Calculated properties

According to Stillinger-Weber (force field), Zn4Se2STe (Pm) (-1.5% biaxial strain in the (010) plane) has an average volume per atom of 23.2 A^3/atom.
In experiments on Pb4Pt (P4/nbm), the volume is 26.55 Å³/atom (diffraction). At the LDA level, Pb4Pt (Ccce) shows an average volume per atom of 26.1 A^3/atom.
Measurements on Sn2Ni3S2 (R-3m) at ambient pressure find a volume of 16.25 Å³/atom (diffraction). According to MACE-MPA-0 (machine-learned potential), shandite Sn2Ni3S2 (external pressure of 15 GPa) has an average volume per atom of 14.4 A^3/atom.
At the r2SCAN level, AlTiC2 (P4/mmm) shows an average volume per atom of 10.0 A^3/atom.
At the PBE+U level, V5Sr4BaO15 (P4/mmm) shows an average volume per atom of 12.1 A^3/atom.
At the PBE level, Zr2CaBaO6 (Pmm2) shows an average volume per atom of 14.8 A^3/atom.
At the PBE level, NbTaS5 (Amm2) (external pressure of 1.5 GPa) shows an average volume per atom of 24.2 A^3/atom.
At the PET-OMat-S (machine-learned potential) level, AlPtRhFe (Pmmm) (+2% [010] uniaxial strain) shows an average volume per atom of 14.1 A^3/atom.
According to PBEsol, CuNa2LiSe2 (P-6m2) has an average volume per atom of 19.6 A^3/atom.
At the PET-OMat-S (machine-learned potential) level, Ge4S5Te3 (Cm) (remark: doubtful: it relaxed to a cell whose proportions differ from the given one's by over 8%) shows an average volume per atom of 24.4 A^3/atom.
At the PBEsol level, Al10Ni3Rh2 (P4/mmm) (+4.5% biaxial strain parallel to (001)) shows an average volume per atom of 16.7 A^3/atom.
At the MACE-MPA-0 (machine-learned potential) level, BaCsClI2 (P4/mmm) shows an average volume per atom of 56.9 A^3/atom.
According to PET-OMat-S (machine-learned potential), Hf3SiO8 (Immm) (-2.25% biaxial strain parallel to (100)) has an average volume per atom of 11.1 A^3/atom.
In the lab, Cu2Mg (Fd-3m) at ambient pressure shows a volume of 14.42 Å³/atom (diffraction). At the RPBE level, Cu2Mg (Fd-3m) (external pressure of 20 GPa) shows an average volume per atom of 12.9 A^3/atom.
Measurements on ZnS (P63mc) find a volume of 19.81 Å³/atom (diffraction). According to SevenNet-0 (machine-learned potential), 2H-ZnS has an average volume per atom of 20.3 A^3/atom.
According to CHGNet 0.3.0 (machine-learned potential), MnPb4S2Te3 (C2/m) (+3% biaxial strain parallel to (001)) has an average volume per atom of 31.6 A^3/atom.
According to LAK, TiTa3Si8 (C222) (-2.4% [010] uniaxial strain) has an average volume per atom of 14.5 A^3/atom.
At the PET-OMAD-S (machine-learned potential) level, β-AlCo shows an average volume per atom of 11.2 A^3/atom.
At the r2SCAN level, Pb3Cd2Se2Te3 (Cm) shows an average volume per atom of 36.8 A^3/atom.
According to PBEsol, Nb2Si3C5 (R3m) (+1% [0001] uniaxial strain) has an average volume per atom of 11.9 A^3/atom.
At the MACE-MPA-0 (machine-learned potential) level, olivine-type SnMg2S4 (+1.2% [010] uniaxial strain) shows an average volume per atom of 22.3 A^3/atom.
According to PBEsol, ordered InP0.5Sb0.5 (R3m) (-1.5% [0001] uniaxial strain) has an average volume per atom of 29.4 A^3/atom.
Experiment gives TiO2 (I41/amd) a volume of 11.36 Å³/atom (diffraction). According to PBEsol, anatase TiO2 has an average volume per atom of 11.4 A^3/atom.
According to PBE, In4PAsSb2 (P3m1) (-0.75% biaxial strain parallel to (0001)) has an average volume per atom of 32.1 A^3/atom.
At the RPBE level, InGaAsBi (Pmm2) shows an average volume per atom of 33.2 A^3/atom.
At the SevenNet-l3i5 (machine-learned potential) level, HfTiCN (P4/mmm) (-2.4% biaxial strain parallel to (100)) shows an average volume per atom of 10.9 A^3/atom.
Experimentally, Pt3NaB (P6/mmm) has a volume of 14.67 Å³/atom (diffraction). According to PW91, Pt3NaB (P6/mmm) has an average volume per atom of 15.2 A^3/atom.
According to PET-OMat-S (machine-learned potential), PdCo3Si4 (R3) (+2% biaxial strain parallel to (10-10)) has an average volume per atom of 12.0 A^3/atom.
When InBO3 (R-3c) is measured, the volume is 10.36 Å³/atom (296 K, diffraction). At the PBE level, calcite-type InBO3 (R-3c) shows an average volume per atom of 11.0 A^3/atom.
In experiments on CuNaO (I4/mmm), the volume is 15.27 Å³/atom (diffraction). At the MACE-MPA-0+D3(BJ) (machine-learned potential) level, CuNaO (I4/mmm) shows an average volume per atom of 14.9 A^3/atom.
According to PET-OMat-S+D3(BJ) (machine-learned potential), Zn3HgS3Se (Pm) has an average volume per atom of 21.7 A^3/atom.
Experimentally, NiSb2O4 (P42/mbc) has a volume of 14.79 Å³/atom (diffraction). At the PBE level, NiSb2O4 (P42/mbc) (remark: not the ground state) shows an average volume per atom of 15.5 A^3/atom.